{"compound": "Ti₂RhS₄", "space_group": "C2/m, No. 12", "method": "PET-MAD-S 1.6 (machine-learned potential)", "formation energy [eV/atom]": -1.37}
{"compound": "MgHg2Zn2Te5", "space_group": "Imm2", "method": "GGA-PBEsol", "transverse speed of sound in a polycrystal [km/s]": 1.609, "elastic Debye temperature [K]": 170.1}
{"compound": "Si₆C", "space_group": "R3m, No. 160", "system": "neutral vacancy on the silicon sublattice (site 11 of 12), 42-atom cell", "method": "r²SCAN", "density of states within about 0.4 eV of the Fermi level [states/eV per atom]": 0.133}
{"compound": "Hf₂TaNbC₄", "space_group": "I4/mmm, No. 139", "system": "neutral vacancy on the hafnium sublattice, 32-atom cell, from the pure elements", "method": "PET-OMat-S (machine-learned potential)", "formation energy [eV]": 6.48}
{"compound": "LiO₂ (lithium superoxide)", "space_group": "P2₁/c, No. 14", "system": "neutral vacancy on the oxygen sublattice (3-fold site), 24-atom cell, O-rich", "method": "HSE", "remark": "doubtful: it includes the strain energy of another functional's geometry", "formation energy [eV]": -0.01}
{"compound": "Pd₆Pt₂Zn₃Cd", "space_group": "I4mm, No. 107", "method": "GGA-PBEsol", "density of states within about 0.4 eV of the Fermi level [states/eV per atom]": 0.696, "shear modulus (Hill average) [GPa]": 64.09, "Young's modulus (Hill average) [GPa]": 172.4, "Poisson's ratio (Hill average)": 0.345, "longitudinal speed of sound in a polycrystal [km/s]": 4.602, "transverse speed of sound in a polycrystal [km/s]": 2.241}
{"compound": "NiCuSb₂", "space_group": "P3̄m1, No. 164", "method": "GGA-PBEsol", "volume [Å³/atom]": 17.9, "expt.": "volume = 18.26 Å³/atom (diffraction)"}
{"compound": "CaLa₂Cu₂O₆", "space_group": "I4/mmm, No. 139", "system": "(101)-oriented surface, 7.4 Å film", "method": "HSEsol", "remark": "doubtful: it includes the strain energy of another functional's geometry", "surface energy [J/m2]": 1.08}
{"compound": "SrCaMg₄O₆", "space_group": "C2, No. 5", "method": "SevenNet-l3i5+D3(BJ) (machine-learned potential)", "volume [Å³/atom]": 11.5}
{"compound": "TiTaC", "space_group": "P3m1, No. 156", "method": "GGA-PBEsol", "density of states within about 0.2 eV of the Fermi level [states/eV per atom]": 0.967, "mean Fermi velocity [10⁵ m/s]": 2.716}
{"compound": "MgLaIrGe₂", "space_group": "I4̄m2, No. 119", "system": "(100)-oriented surface, 10.4 Å film", "method": "BEEF-vdW", "remark": "doubtful: it includes the strain energy of another functional's geometry", "surface energy [J/m2]": 1.26}
{"compound": "Ta₂MoN₃", "space_group": "P6̄m2, No. 187", "method": "PET-OMat-S (machine-learned potential)", "formation energy [eV/atom]": -0.91}
{"compound": "Sn₃Si₅Ge₈", "space_group": "I4̄, No. 82", "system": "antimony replacing silicon (site 3 of 3), 1 in 10", "method": "HSE", "theoretical widest gap near the Fermi level [eV]": 0.544, "theoretical gap between filled and empty levels [eV]": 0.000}
{"compound": "PbBrI", "space_group": "R3̄m, No. 166", "system": "neutral native bromine interstitial, 24-atom cell", "method": "rVV10", "theoretical widest gap near the Fermi level [eV]": 2.098, "theoretical gap between filled and empty levels [eV]": 0.000}
{"compound": "NbMo₂Al₁₂", "space_group": "Cm, No. 8", "method": "WC", "density of states within about 0.4 eV of the Fermi level [states/eV per atom]": 0.423}
{"compound": "BaIn₂Te₄", "space_group": "P4/nbm, No. 125", "system": "neutral vacancy on the indium sublattice (site 1 of 2), 28-atom cell", "method": "GGA-PBEsol", "remark": "doubtful: the moment doesn't fit the electron count, so bands are partly filled on this k-mesh", "net spin moment of the cell [μB]": 0.534, "largest spin moment on one atom [μB]": 0.085}
{"compound": "γ-molybdenum monocarbide", "space_group": "P6̄m2, No. 187", "system": "cobalt replacing molybdenum, 1 in 18", "method": "SCAN+rVV10", "density of states within about 0.4 eV of the Fermi level [states/eV per atom]": 0.264}
{"compound": "MnPd₄Al₅", "space_group": "P4/mmm, No. 123", "system": "(101)-oriented surface, 11.8 Å film", "method": "r²SCAN", "density of states within about 0.2 eV of the Fermi level [states/eV per atom]": 0.386, "spin polarisation near the Fermi level [%]": -8.21, "largest spin moment on one atom [μB]": 3.870}
{"compound": "ZrPt₇Si₂", "space_group": "I4/mmm, No. 139", "method": "GGA-PBEsol", "elastic constant C33 [GPa]": 375.7, "elastic constant C44 [GPa]": 81.59, "Poisson's ratio (Hill average)": 0.330, "longitudinal speed of sound in a polycrystal [km/s]": 4.734, "transverse speed of sound in a polycrystal [km/s]": 2.385, "elastic Debye temperature [K]": 319.0}
{"compound": "Al₄InGaP₄As₂", "space_group": "Cm, No. 8", "method": "r²SCAN", "theoretical band gap [eV]": 1.79}
{"compound": "W4Mo5", "space_group": "I4/mmm", "system": "(110) surface, 20.0 Å film", "method": "vdW-DF-C09", "remark": "doubtful: it includes the strain energy of another functional's geometry", "surface energy [J/m2]": 3.60}
{"compound": "Fe₅CoAl₆", "space_group": "Cmmm, No. 65", "method": "MS-PBEl", "net magnetic moment [μB/atom]": 0.25}
{"compound": "Al₃B₂N₅", "space_group": "R3m, No. 160", "system": "neutral vacancy on the nitrogen sublattice (site 5 of 5), 40-atom cell", "method": "GGA-PBEsol", "remark": "doubtful: the moment doesn't fit the electron count, so bands are partly filled on this k-mesh", "net spin moment of the cell [μB]": 0.875, "largest spin moment on one atom [μB]": 0.046}
{"compound": "Mg₂Sc₂Pd₅Pt₇", "space_group": "I4̄2m, No. 121", "method": "HSEsol", "theoretical band gap [eV]": 0.00}
{"compound": "Hf₅NbN₆", "space_group": "R32, No. 155", "system": "titanium replacing hafnium (site 2 of 2), 1 in 20", "method": "r²SCAN", "substitution energy [eV]": 0.31}
{"compound": "monoclinic gadolinium niobate", "system": "phosphorus replacing oxygen (3-fold site), 1 in 16", "method": "r2SCAN50", "remark": "doubtful: the run may have ended in a false, metastable or unconverged electronic or spin state", "net spin moment of the cell [μB]": 29}
{"compound": "KSnFI₂", "space_group": "P2₁/m, No. 11", "system": "two-dimensional crystal, 1 layer", "method": "HISS", "theoretical band gap [eV]": 3.67}
{"compound": "ZrMo₂O₈ (zirconium molybdate)", "space_group": "P3̄m1, No. 164", "system": "zinc replacing molybdenum, 16.7% Zn", "method": "r2SCAN+D3(BJ)", "lattice constant a [Å]": 6.015, "lattice constant c [Å]": 4.904, "mean distance from the doped site to its 4 nearest neighbours [Å]": 1.976, "change in volume per atom [%]": -11.90}
{"compound": "LaPtAlSi₂", "space_group": "I4mm, No. 107", "system": "(100)-oriented surface, 6.5 Å film", "method": "BEEF-vdW", "density of states within about 0.2 eV of the Fermi level [states/eV per atom]": 0.477}
{"compound": "RbAlPH", "space_group": "P6₃mc, No. 186", "system": "(112̄0)-oriented surface, 5.9 Å film", "method": "GGA-PBEsol", "electron affinity [eV]": 2.65}
{"compound": "Sr₈MgIn₂", "space_group": "Immm, No. 71", "system": "tin replacing indium, 1 in 6", "method": "HSE12s", "density of states within about 0.4 eV of the Fermi level [states/eV per atom]": 0.715}
{"compound": "CdAt₂", "space_group": "P3̄m1, No. 164", "system": "two-dimensional crystal, 2 layers", "method": "r2SCAN+D3(BJ)", "electron affinity [eV]": 3.84}